According to rVV10, In8Te2Se3S3 (Cm) has a volume of 31.1 Å³/atom.

At the PBEsol level, Mo_V in V2AgScO7 (C2) (sublattice concentration 1/6) shows a substitution energy of 2.32 eV.

At the HSE06 level, YbHCl (P4/nmm) (remark: doubtful: two programs disagree under PBEsol) shows a calculated band gap of 2.76 eV.

At the r2SCAN level, the (010) surface of La3Pt2Ge4 (C2/m) (8.7 Å film) shows a mean distance to the nearest neighbour of 2.652 Å, a distance between the film's outermost nuclei of 6.749 Å and a shortest distance between two atoms of 2.438 Å.

According to HSE06, the (100) surface of Zr3InC (C2/m) (9.7 Å film) has a calculated band gap of 0.00 eV.

At the r2SCAN level, V_Ru (q = 0) in Ir3RuCa2Si4 (P-4m2) (supercell of 40 atoms) shows a density of states within about 0.4 eV of the Fermi level of 0.431 states/eV per atom.

According to PBEsol, CdSn4Se5 (I4/m) has a formation energy of -0.45 eV/atom.

Experimentally, CuSeO3 (P21/c) has an ordered moment of 0.73 μB (for Cu, the larger of two copper sites' moments, at 1.5 K, by neutron diffraction, on a powder and a single crystal). According to HSE12, orthorhombic perovskite cupric selenite has a calculated gap between filled and empty levels of 3.999 eV and a largest spin moment on one atom of 0.782 μB.

According to MS-PBEl, Pd2ThGe2 (I4/mmm) (remark: doubtful: it includes the strain energy of another functional's geometry) has a formation energy of -0.88 eV/atom.

At the HSE06 level, Sn substituting for Bi (site 1 of 2) in AuBi2As (R3m) (7.14% Sn) shows a density of states within about 0.4 eV of the Fermi level of 0.384 states/eV per atom.

At the MACE-MPA-0 (machine-learned potential) level, Rh3Ru(111) surface (Pm-3m) (thickness t = 8.7 Å) shows a surface energy of 2.08 J/m2.

When Cu2GeS3 (Cc) is measured, the formation enthalpy is -213.7 kJ/mol (298 K, EMF). At the MACE-MPA-0 (machine-learned potential) level, monoclinic Cu2GeS3 (Cc) shows a formation energy of -0.33 eV/atom.

According to r2SCAN, Fe5Cr4 (I4/mmm) has a density of states within about 0.2 eV of the Fermi level of 0.621 states/eV per atom, a spin polarisation near the Fermi level of 25.44 % and a largest spin moment on one atom of 2.587 μB.

According to HSE06, Au_Cu (q = 0) (next to 1 Au, 1 Cu and 6 Sn) in Bi2Sn2Cu3Au (P3m1) (supercell of 32 atoms) has a density of states within about 0.4 eV of the Fermi level of 0.362 states/eV per atom.

According to r2SCAN, Sb_Ga (q = 0) (site 1 of 2) in AlGaSb2 (C222) (supercell of 24 atoms) has a mean outward shift of the defect site's first shell of neighbours of 0.258 Å and a largest shift of a host atom of 0.332 Å.

At the HISS+SOC level, AlBiTe3 (P2_1/m) (remark: doubtful: the gap is so narrow that the bands may be inverted) shows an electron effective mass of 0.26 m_e.

According to r2SCAN, V_Si (q = 0) (site 3 of 3) in SnGe12Si3 (Pm) (supercell of 32 atoms) has a mean outward shift of the defect site's first shell of neighbours of -0.549 Å and a largest shift of a host atom of 2.081 Å.

According to LDA, Ga2AlB3N6 (P31m) (remark: doubtful: it includes the strain energy of another functional's geometry) has a formation energy of -0.94 eV/atom.

At the r2SCAN level, In2Au3Pd6Sb(001) surface (Immm) (thickness t = 19.3 Å) shows a mean distance to the nearest neighbour of 2.745 Å, a distance between the film's outermost nuclei of 17.66 Å and a shortest distance between two atoms of 2.655 Å.

According to MS-B86bl, Ca_Sn (q = 0) (5-fold site) in Sn3AuPt4Ca2 (P-4m2) (30-atom supercell, referenced to the pure elements) (remark: doubtful: it includes the strain energy of another functional's geometry) has a formation energy of 1.04 eV.

At the r2SCAN level, Br_Se (next to 1 Cu and 2 Sb) in Cu2BaSb2Se6 (P-1) (sublattice concentration 1/18) (remark: doubtful) shows a substitution energy of -0.40 eV.

At the PBEsol level, Fe4HfGe2 (P4_2/mnm) (remark: without LO-TO splitting) shows a highest zone-center phonon of 360 cm-1.

According to optB86b-vdW, Pd2BaSb2 (P4/nmm) has a density of states within about 0.2 eV of the Fermi level of 0.544 states/eV per atom.

At the PET-MAD-S 1.6 (machine-learned potential) level, AlGaP2(001) surface (P2/m) (thickness t = 19.4 Å) shows a surface energy of 0.40 J/m2.

According to r²SCAN+SOC, Hf_Ta (site 1 of 2) in Nb8Ta3 (C2/m) (11.1% Hf doping) has a density of states within about 0.4 eV of the Fermi level of 1.347 states/eV per atom.

At the LDA level, a neutral As interstitial in Ga6Al2N3As5 (P1) (32-atom cell, from the pure elements) (remark: doubtful: it includes the strain energy of another functional's geometry) shows a formation energy of 2.17 eV.

According to PBEsol+D3(BJ), As_Te in SnSTe (I4_1md) (sublattice concentration 1/8) has a density of states within about 0.4 eV of the Fermi level of 0.337 states/eV per atom.

At the r2SCAN level, the (010) surface of MnBiS2Cl (Pnma) (5.7 Å film) (remark: not the ground state) shows an ionization potential of 4.87 eV.

According to r2SCAN, a neutral Si-on-C antisite (next to 1 C) in GeSi8C3 (Pmm2) (24-atom cell) (remark: doubtful: the result may have an error that comes from the set-up or the analysis) has a mean outward shift of the defect site's first shell of neighbours of 0.261 Å.

At the HSE06+D3(BJ) level, Sn2Te3S (Fmm2) shows a calculated band gap of 0.57 eV.

According to AM05, the (11-20) surface of SnHgS2 (P-3m1) (10.9 Å film) (remark: doubtful: it includes the strain energy of another functional's geometry) has a surface energy of 0.27 J/m2.

In experiments on SiO2 (phase not stated), the mean surface energy is 0.287 J/m². At the non-SCC DFTB (tight binding) level, a (100)-oriented surface of stishovite (silicon(IV) oxide) (thickness t = 4.2 Å) shows a surface energy of 0.93 J/m2.